{"compound": "Nb2CAs MAX phase", "space_group": "No. 194", "method": "vdW-DF3-opt2", "remark": "without LO-TO splitting", "top zone-centre optical mode [cm-1]": 615}
{"compound": "DyFeO3", "space_group": "No. 62", "method": "revPBE", "optical permittivity ε_opt": 10.3}
{"compound": "double perovskite Cs2NaFeCl6", "space_group": "Fm-3m", "method": "RPBE", "maximum Gamma-point phonon wavenumber with the LO-TO correction [cm-1]": 248}
{"compound": "Sc2Al", "space_group": "No. 194", "method": "r2SCAN", "spin moment per Sc atom [μB]": 0.31}
{"compound": "Cs2CrO4", "space_group": "No. 62", "method": "vdW-DF3-opt2", "E_f [eV atom⁻¹]": -2.22, "observed": "formation enthalpy -341.57 kcal/mol, or -2.116 eV/atom (298 K)"}
{"compound": "beta′-CuZn", "method": "RPBE", "a [Å]": 3.001, "observed": "a = 2.94 Å (β-brass, CsCl type, 298 K)"}
{"compound": "BaIn2O4", "space_group": "No. 14", "method": "r²SCAN+D4", "volume per atom [Å3/atom]": 14.7, "observed": "volume 14.68 Å³/atom (diffraction)"}
{"compound": "delta-Ni2Si", "method": "PBE+D3", "E_f [eV atom⁻¹]": -0.63, "observed": "formation enthalpy -139 kJ/mol, or -0.481 eV/atom"}
{"compound": "ScAu", "space_group": "Pm-3m", "method": "revTPSS", "a [Å]": 3.367, "observed": "a = 3.369 Å (experimental lattice constant quoted from earlier work)"}
{"compound": "La2ZrS5", "space_group": "No. 62", "system": "r2SCAN-optimized structure", "method": "evGW0", "calculated minimum vertical gap between the valence and conduction bands [eV]": 2.48}
{"compound": "Pb3BiV3O12", "space_group": "Cc", "method": "r2SCAN", "volume per atom [Å3/atom]": 16.5}
{"compound": "scheelite SrWO4", "method": "HSEsol", "E_f [eV atom⁻¹]": -2.73, "observed": "formation enthalpy -398.3 kcal/mol (298 K)"}
{"compound": "CaFe2O4-type SrIn2O4", "system": "r2SCAN-optimized structure", "method": "r²SCAN with independent particles and HSE06's gap, where absorption reaches 1 per μm", "remark": "by direct transitions alone, 0.31 eV above the indirect gap", "calculated Eg,opt [eV]": 3.78, "observed": "band gap 3.6 eV (tunnel structure)"}
{"compound": "Cs2Ag2TiS4", "space_group": "P42/mcm", "method": "revPBE+D3", "volume per atom [Å3/atom]": 27.0, "observed": "volume 27.35 Å³/atom (153 K, diffraction)"}
{"compound": "CuSe3Br", "space_group": "No. 53", "method": "HSEsol", "calculated E_gap [eV]": 1.99, "observed": "CuSe3Br (phase not stated): optical gap 2.0 eV (single crystal, 298 K, approximate value, spectral reflectance)"}
{"compound": "Mg2Si", "space_group": "No. 225", "method": "revTPSS", "bulk modulus K [GPa]": 56, "observed": "bulk modulus 57 GPa"}
{"compound": "marcasite-type FeSe2", "method": "PBE", "calculated minimum vertical gap between the valence and conduction bands [eV]": 0.83}
{"compound": "rutile ZnF2", "space_group": "P42/mnm", "method": "PBE+D3", "remark": "the highest of several in any direction", "LO(Γ) frequency [cm-1]": 480}
{"compound": "bcc Mo", "method": "revPBE", "volume per atom [Å3/atom]": 15.9, "observed": "volume 15.57 Å³/atom (diffraction)"}
{"compound": "α-Fe2O3", "space_group": "R-3c", "method": "LDA", "G (polycrystalline average) [GPa]": 125, "aggregate Young's modulus [GPa]": 330, "aggregate Poisson's ratio": 0.320, "c11 [GPa]": 447, "c12 [GPa]": 205, "c13 [GPa]": 257, "observed": "shear modulus 91 GPa (hematite, 298 K), Young's modulus 200 GPa (hematite, approximate), Poisson's ratio 0.308 (hematite, polycrystal, 298 K, ultrasonic interferometry), C11 355.9 GPa (single crystal, 298 K, ultrasonic)"}
{"compound": "iridarsenite (IrAs2)", "space_group": "P21/c", "method": "r²SCAN0", "calculated E_gap [eV]": 2.08, "observed": "optical gap 1.0 eV (300 K, direct, approximate)"}
{"compound": "A15 Cr3Si", "method": "PET-OMat (a learned potential that was trained on PBE), at its own relaxed structure and not DFT's", "volume per atom [Å3/atom]": 11.5, "observed": "volume 11.81 Å³/atom (diffraction)"}
{"compound": "C15 LuFe2", "space_group": "Fd-3m", "method": "HSE06+D3", "net spin moment [μ_B/atom]": 1.41, "observed": "saturation moment per atom 0.99 μB (C15)"}
{"compound": "L12 ZrRh3", "space_group": "Pm-3m", "method": "HSE06+D3", "θ_Debye [K]": 495, "observed": "Debye temperature 436 K (calorimetric)"}
{"compound": "MnP-type PtGe", "space_group": "No. 62", "method": "B3LYP", "volume per atom [Å3/atom]": 17.3, "observed": "volume 16.14 Å³/atom (diffraction)"}
{"compound": "cubic perovskite BaSnO3", "method": "HSE06, corrected for spin-orbit coupling", "E_f [eV atom⁻¹]": -2.25}
{"compound": "Be", "space_group": "P63/mmc", "method": "r²SCAN0", "remark": "without LO-TO splitting", "top zone-centre optical mode [cm-1]": 727}
{"compound": "tetragonal MoSi2", "method": "revTPSS", "E_f [eV atom⁻¹]": -0.66, "observed": "formation enthalpy -131.4 kJ/mol (298 K)"}
{"compound": "η-AuSn4", "space_group": "Ccce", "method": "r²SCAN0", "volume per atom [Å3/atom]": 25.0, "observed": "AuSn4 (Aea2): volume 24.84 Å³/atom (diffraction)"}
{"compound": "CaSi2B2O8", "space_group": "Pnma", "method": "HSE06+D3", "remark": "of the electrons alone, at long wavelengths", "refr. index": 1.62, "birefringence δ": 0.00556, "observed": "refractive index 1.633 (danburite, at 589 nm), size of the birefringence 0.006 (danburite, single crystal, at 589 nm, approximate, yellow natural gem)"}
{"compound": "CoCO3", "space_group": "No. 167", "method": "rVV10", "calculated minimum vertical gap between the valence and conduction bands [eV]": 0.75}
{"compound": "orthorhombic SiS2", "method": "r²SCAN0", "calculated minimum vertical gap between the valence and conduction bands [eV]": 5.42}